{"compound": "BiKO6Ru2", "space_group": "Imm2", "method": "r2SCAN", "d_max from K to its first coordination shell [Å]": 2.640}
{"compound": "NbSeTe", "space_group": "P63mc", "method": "PBE+D3(BJ)", "remark": "without LO-TO splitting", "top zone-centre optical mode [cm⁻¹]": 282}
{"compound": "CoMnNi6", "space_group": "P4/mmm", "system": "uniaxial strain ∥ [001]: +1.5%", "method": "PBE", "calculated energy band gap [eV]": 0.00}
{"compound": "Al3Co", "space_group": "Pm-3m", "system": "uniaxial strain ∥ [111]: +3%", "method": "PBE", "average volume per atom [Å³ per atom]": 13.8}
{"compound": "Hg3SSeTe", "space_group": "Imm2", "method": "PET-OMAD-S (machine-learned potential)", "lowest ω_opt(Γ) (< 0 if imaginary) [cm⁻¹]": 11.32}
{"compound": "rutile TiO2", "space_group": "P42/mnm", "system": "+0.75% biaxial strain in the (001) plane", "lab value": "unstrained TiO2 (P42/mnm): volume = 10.41 Å³/atom (diffraction)", "method": "PBE", "average volume per atom [Å³ per atom]": 10.8}
{"compound": "CuPt-ordered In0.5Al0.5P", "system": "(0001) biaxial strain, ε = -3%", "method": "TPSS", "average volume per atom [Å³ per atom]": 22.3}
{"compound": "WVN2", "space_group": "P4/mmm", "system": "on the lattice of ZrVN2", "method": "r2SCAN", "electronic DOS in a window of about ±0.2 eV centered on the Fermi energy [states/eV per atom]": 0.645, "mean magnitude of the group velocity on the Fermi surface [10⁵ m/s]": 3.309}